Simulation summary

* Pt1 S8 Sn1 Ti2 in P2/m, -0.5% biaxial strain in the (001) plane: GFN1-xTB (tight binding) (remark: doubtful: it relaxed to a cell whose proportions differ from the given one's by over 8%) calculated band gap 0.00 eV
* Ag1 Cu2 Ir3 in P3m1, +1% biaxial strain in the (10-10) plane: r²SCAN calculated band gap 0.00 eV
* calcium nitride (Ca$_3$N$_2$) in P6$_3$/mmc: GW (G0W0@r²SCAN) calculated band gap 1.52 eV [measured: Ca3N2 (α, anti-bixbyite, Ia-3): band gap = 1.55 eV]
* Se2 Tl1 Yb1 in P6$_3$/mmc: HSE06 (remark: 4f levels left out) calculated band gap 1.50 eV
* Ta7W in C2/m: SG4 calculated band gap 0.00 eV
* germanium diselenide (GeSe$_2$) in I-42d, +2.4% biaxial strain in the (001) plane: DD-r²SCANH calculated band gap 3.03 eV [measured: unstrained GeSe2 (amorphous): optical gap = 2.2 eV (optical absorption)]
* Al2 Eu1 Pt1 in Cmcm: HSE12s calculated band gap 0.00 eV
* WTiSi2C4 in P3m1, P3m1 order with 20% unlike pairs: HSE06 calculated band gap 0.00 eV
* C4 Zr3 in Immm, on the lattice of Zr3B4: r²SCAN calculated band gap 0.00 eV
* Al1 Cl2 H19 N2 Si8 in P2$_1$: rev-vdW-DF2 calculated band gap 3.26 eV
* B4 Cr1 Nb4 Os1 in P4/m: SCAN+rVV10 calculated band gap 0.00 eV
* Nb1 S4 Se4 W3 in P-6m2, -2% biaxial strain in the (0001) plane: rev-vdW-DF2 calculated band gap 0.00 eV
* Co1 Te2 Zn1 in P-4m2: TASK calculated band gap 0.62 eV
* ZrTiO4 in P21: LDA calculated band gap 2.54 eV [measured: ZrTiO4 (alloy, Pbcn): band gap = 3.65 eV (diffuse reflectance at room temperature)]
* Mn3 Sn2 in Pnma: HSE12 calculated band gap 0.00 eV
* manganese mononitride (MnN) in I4/mmm, +1% biaxial strain in the (001) plane: HSE06 calculated band gap 0.00 eV
* C$_3$H$_6$N$_8$O$_6$ in P-1, at 2 GPa: rVV10 (remark: doubtful: the cell isn't fully relaxed) calculated band gap 1.45 eV
* Al1 Ga1 V6 in P-4m2: PBEsol calculated band gap 0.00 eV
* S2 Sb1 Sn1 Y4 in P2/m, -2.4% biaxial strain in the (010) plane: HSE06 calculated band gap 0.00 eV
* Co1 Na2 Ni1 O4 in C2/m, +3.6% shear strain between [100] and [010]: PBEsol calculated band gap 0.00 eV
* BaSrFe4O8 in P-31m: HSE06 (remark: not the ground state) calculated band gap 2.88 eV
* Ir1 Ta2 in I4/mmm: HSE06 calculated band gap 0.00 eV
* magnesium selenide (MgSe) in R-3m: LAK calculated band gap 3.20 eV [measured: MgSe (zinc blende, F-43m): band gap = 4.05 eV (300 K)]
* CaPt4Ag in F-43m: HSE06 calculated band gap 0.00 eV
* Ca1 O8 S2 Sr1 in R-3, -1.6% uniaxial strain along [0001]: HSE12 calculated band gap 8.66 eV
* Ge3 Os4 Si3 in C222: r²SCAN calculated band gap 0.90 eV
* C4H12F4O2S2Sn2 in P-1, at 4.5 GPa: HSE06 calculated band gap 4.91 eV
* Fe6 Pd1 Pt1 in P-6m2: HSE06 calculated band gap 0.00 eV
* theta-tantalum mononitride, +4.5% shear strain between [1-100] and [11-20]: HSE06 calculated band gap 0.00 eV [measured: unstrained TaN (ε, hexagonal, P-62m): band gap = 0 eV (a metal, no gap)]
* C$_6$H$_6$N$_2$O$_4$S in Cc, at 1.5 GPa: M06-HF calculated band gap 9.30 eV
* Pb3 Se2 Sn1 Te2 in P4/mmm: AM05 calculated band gap 0.00 eV
* Co3 Ni1 Pd4 in Pmm2: HSE06 calculated band gap 0.00 eV